[rev-vdW-DF2] Ge4SeTe3 (space group Pmc21), -1.5% biaxial strain in the (001) plane: volume = 26 Å^3/atom
[DFT (r2SCAN)] In3GaPAs3 (space group No. 8), +2% biaxial strain in the (001) plane, other dimensions held: ⟨dNN⟩ = 2.550 angstrom, smallest first-neighbour distance of phosphorus = 2.420 angstrom, largest P–ligand distance in the first coordination shell = 2.625 angstrom
[vdW-DF2] Sc3TiN2 (space group No. 194), at 6 GPa: volume = 15 Å^3/atom
[DFT (r2SCAN)] CdFeC2O6 (space group No. 148), spins alternating (10-10) planes: volume = 11 Å^3/atom
[DFT (r2SCAN)] C4H12Br4FeP (space group No. 216): maximum site-projected spin moment = 3.837 μ_B
[optPBE-vdW] CuAg2NbS3Te (space group No. 8), Cm order with 50% unlike pairs (remark: doubtful: it includes the strain energy of another functional's geometry): total energy minus that of the Cm configuration in which 67% of pairs are unlike = 10.93 meV per atom
[rMS-RPBEl] Mg3Au4Ga (space group P4/mmm): volume = 17 Å^3/atom
[SOGGA11] Nb2MoAl (space group Fm-3m): density of electronic states g(E) within roughly 0.2 eV on either side of the Fermi level = 1.093 states/eV per atom, mean carrier speed at the Fermi energy = 2.955 10⁵ m/s, c11 = 148.0 GPa, c12 = 174.1 GPa, c44 = 41.25 GPa
[hybrid DFT (HSE06)] Sc5Ag4Al (space group No. 123), +0.75% biaxial strain in the (100) plane: density of electronic states g(E) within roughly 0.2 eV on either side of the Fermi level = 0.527 states/eV per atom, energy difference ΔE with respect to the unstrained lattice = 0.552 meV per atom, average in-plane normal stress (+ tensile, − compressive) = 0.729 GPa
[DFT (PBEsol)] Zr2CrHf2Mn (space group Cmcm): bulk modulus B0 = 137 GPa
[EAM (force field)] Cu5CoPd3Pt (space group Pmm2): lowest optical-branch frequency at the BZ center (negative for an imaginary mode) = 37.05 1/cm
[vdW-DF-cx] NbRu2In (space group No. 225): bulk modulus B0 = 229 GPa
[HSE06@PBE] BaSrO2 (space group No. 187), -2% uniaxial strain along [11-20]: calculated Eg (direct) = 4.456 eV
[DFT (r2SCAN)] TaSSe, free-standing 2D crystal: ⟨dNN⟩ = 2.515 angstrom, distance between the outermost atomic planes = 3.203 angstrom, lattice parameter along the a axis = 3.405 angstrom, average distance from the Ta site to its 6 nearest neighbors = 2.537 angstrom
[AM05] Pb7SnTe8 (space group No. 225): formation enthalpy = -0.4 eV/atom
[TPSS] LuSe5 (space group No. 63): density of electronic states g(E) within roughly 0.4 eV on either side of the Fermi level = 0.477 states/eV per atom
[hybrid DFT (HSE06)] MgCd6S7 (space group R3m), +1.5% biaxial strain in the (0001) plane: relative change in the (0001) interplanar spacing = -1.315 %
[DFT (r2SCAN)] Sn4Si9C (space group No. 8), -1.6% uniaxial strain along [001]: volume = 21 Å^3/atom
[LAK] GeWSSe3 (space group Pm), on the lattice of SnWSSe3: calculated Eg = 0.0 eV
[DFT (PBEsol)] Cd4MnPd5 (space group No. 123) (remark: not the ground state): net spin moment = 0.4 μ_B/atom
[LAK] Fe3Se4 (space group C2/m): net spin moment = 0.7 μ_B/atom; vs experiment: saturation moment per atom 0.1671 μB (powder, experimental value quoted from Tewari 2020)
[PET-OMat-S (machine-learned potential)] TaTiCu (space group No. 129): volume = 16 Å^3/atom
[hybrid DFT (HSE06)] NaLi2AcBi2 (space group No. 164): volume = 27 Å^3/atom
[PET-OMat-S (machine-learned potential)] AgCd2AlSe4 (space group No. 8), +1.5% uniaxial strain along [100]: energy difference ΔE with respect to the unstrained lattice = 0.828 meV per atom, uniaxial normal stress (compression negative) = 0.650 GPa